Computed values

compound	symmetry	case	theory	remark	result	experimental value
cubic Co2 Ta1	No. 227	+0.75% biaxial strain in the (001) plane	DFT-r2SCAN	doubtful	V/N 12.9 Å^3/atom	unstrained Co2 Ta1 (Fd-3m): volume = 12.59 Å³/atom (diffraction)
orthorhombic In1 S6 Y3	No. 36	-2.25% uniaxial strain along [100]	SevenNet-0 (machine-learned potential)	-	strain energy Es 3.494 meV/atom; tension-positive uniaxial stress -2.089 GPa	-
monoclinic Ca1 Cs2 Mn2 Te4	No. 12	-	DFT-PBEsol	-	formation energy from the elements -0.83 eV/atom	-
rhombohedral Hg2 Mg2 S3 Se1	No. 160	-	DFT-PBEsol	-	electron band mass 0.07 m0	-